Computed values

crystal	space group	case	theory	remark	result	experiment
Al4CuIrNi4	Cm	biaxially strained by -1.5% in the (100) plane	PET-OMat-S (machine-learned potential)	-	volume per atom 12.1 Å³ per atom	-
Fe4Ga2Ni	R-3m	biaxially strained by -1.5% in the (0001) plane	DFT-PBEsol	-	ε⊥ (normal to the (0001) plane) 0.962 %	-
FeRuSc4	I422	4 GPa	hybrid DFT (HSE06)	-	volume per atom 18.5 Å³ per atom	-
B20-type GeMn	-	parallel (FM) spin order	DFT (r2SCAN)	doubtful	volume per atom 13.8 Å³ per atom	-
BaLa2Pt	R-3m	-	DFT-PBEsol	-	D_calc 6.554 g/cc; average nearest-neighbor distance 3.226 angstrom; unit-cell parameter a 4.226 angstrom; lattice parameter c 29.98 angstrom; average of the 6 shortest interatomic distances from the Pt site 2.895 angstrom	-
AlCl4Hg2In	Cm	-	DFT (r2SCAN)	-	volume per atom 31.6 Å³ per atom	-
Ba2O6SbTb	Fm-3m	-	DFT (r2SCAN)	-	volume per atom 15.2 Å³ per atom	volume = 15.09 Å³/atom (diffraction)
Co2NiTi3	C2/c	uniaxial [001] strain of -2.25%	vdW-DF	-	density of states N(E) averaged over approximately EF ± 0.4 eV 0.726 states/eV per atom	-